Mg9Se8I2 (space group P-3m1, #164) was studied in r2SCAN+rVV10, where its E_hull (compound itself excluded from the hull) equals 17 meV per atom and its cohesion energy equals 3.57 eV atom⁻¹.

Within r2SCAN+rVV10, 2H-TaTe2 is found to have a density of 8.75 g/cm³, an E_hull (compound itself excluded from the hull) of 24 meV per atom and an electronic DOS g(E_F) of 0.15 per eV per atom. As measured, TaTe2 (monoclinic, C2/m) has a density of 9.4 g/cm³ (298 K).

Within r²SCAN, the (10-11) surface of CaLa4Ti4O15 (space group P-3c1) is found to have an E_surf of 1.22 J/m^2.

Within GGA-PBEsol, ThRu (space group Cmcm) is found to have a temperature coefficient of the phonon-limited resistivity at 300 K of 0.35 % per K.

ScTeBr (space group Pmmn, #59) was studied in DD-r2SCANH with spin-orbit coupling, where its calculated bandgap equals 1.34 eV.

Within r2SCAN+rVV10, SrBeSiO4 (space group I-4, #82) is found to have a cell volume per atom of 12.4 A^3/atom.

SeO2 (space group Pnma, #62) was studied in r2SCAN+rVV10, where its density equals 4.40 g/cm³, its E_hull (compound itself excluded from the hull) equals 21 meV per atom and its cohesion energy equals 3.53 eV atom⁻¹. In experiments on SeO2 (selenolite, tetragonal, P42/mbc), the density is 4.161 g/cm³ (299 K, X-ray diffraction).

Sc2OsIn (space group Fm-3m) was studied in isotropic Eliashberg theory in PBEsol, where its superconducting transition temperature from isotropic Eliashberg theory equals 0.0 K.

SrRu2Sb2 (space group I4/mmm) was studied in GGA-PBEsol, where its logarithmically averaged phonon energy ħω_log equals 12.4 meV and its λ⟨ω²⟩ equals 51 meV².

RbGeBr3 (space group R3m, #160) (carriers: electrons) was studied in a calculation of masses (PBEsol's bands fitted to HSE06's, with spin-orbit coupling), where its m_e* (HSE06, lightest direction) equals 0.20 mₑ, its effective mass m* of electrons along the axis of largest mass from the HSE06 hybrid functional equals 0.30 mₑ, its n-type DOS effective mass m_d* at the HSE06 level equals 0.22 mₑ, its assured electron DOS mass m_de calculated with the HSE06 hybrid functional equals 0.22 mₑ, its n-type Fermi surface complexity factor N_v*K* from HSE06 equals 0.8 and its assured HSE06 conduction-band complexity factor equals 0.8.

Within HSE, KClO3 (space group Pnma, #62) is found to have a calculated bandgap of 7.33 eV. Measurements on KClO3 (P21/m) find a band gap of 8.0 eV (reflection and photoemission yield spectra).

Within r2SCAN+rVV10, InGa2Se3 (space group Cm, #8) is found to have a cell volume per atom of 26.2 A^3/atom.

Within r2SCAN+rVV10, half-Heusler HfCoBi (space group F-43m) is found to have a cell volume per atom of 19.2 A^3/atom.

Within r2SCAN+rVV10, Ba2CaSb2 (space group P-3m1, #164) (remark: without LO-TO splitting) is found to have a highest phonon wavenumber at q = 0 (without LO–TO splitting) of 134 cm-1.

SrAlSiH (space group P3m1, #156) was studied in r2SCAN+rVV10, where its DOS effective mass of electrons m_de equals 1.87 mₑ, its smallest principal value of the conduction-band effective mass tensor equals 0.25 mₑ, its heaviest principal electron mass equals 1.65 mₑ, its splitting between the lowest and next conduction bands at the conduction band minimum equals 1.81 eV, its hole density-of-states effective mass equals 0.85 mₑ and its effective hole mass m_h* along the direction of smallest mass equals 0.65 mₑ.

Na4HgSb2 (space group R-3m, #166) was studied in r²SCAN, where its high-frequency dielectric constant equals 6.30.

Y2TiSb3 (space group R-3m, #166) was studied in GGA-PBE, where its density equals 5.98 g/cm³, its E_hull (compound itself excluded from the hull) equals 77 meV per atom, its cohesion energy equals 4.50 eV atom⁻¹ and its electronic DOS g(E_F) equals 0.63 per eV per atom.

Th3PbC (space group Pm-3m, #221) was studied in GGA-PBEsol, where its E_f equals -0.30 eV atom⁻¹.

Within r²SCAN, Bi2SeCl (space group R-3m, #166) (temperature: 300, doping: 20) is found to have a calculated band gap (+) or band overlap (−) with spin–orbit coupling of 0.08 eV.

Within r²SCAN, LuCuZnAl (space group F-43m, #216) is found to have an E_f of -0.38 eV atom⁻¹.

Within r²SCAN, spinel Sn3N4 (space group Fd-3m, #227) is found to have a DOS effective mass of electrons m_de of 0.12 mₑ, a smallest principal value of the conduction-band effective mass tensor of 0.12 mₑ, a heaviest principal electron mass of 0.12 mₑ, a splitting between the lowest and next conduction bands at the conduction band minimum of 1.31 eV, a hole density-of-states effective mass of 14.94 mₑ and an effective hole mass m_h* along the direction of smallest mass of 2.33 mₑ.

Rh4Be7 (space group P-6m2, #187) was studied in r²SCAN, where its total magnetic moment per atom equals 0.00 Bohr magnetons per atom.

Within r²SCAN, CaCl2F12 (space group P4/nbm, #125) is found to have a density of 2.74 g/cm³, an E_hull (compound itself excluded from the hull) of 155 meV per atom and a cohesion energy of 2.24 eV atom⁻¹.

BaAlH5 (space group P21, #4) was studied in r²SCAN, where its density equals 3.39 g/cm³, its E_hull (compound itself excluded from the hull) equals 7 meV per atom and its cohesion energy equals 2.91 eV atom⁻¹.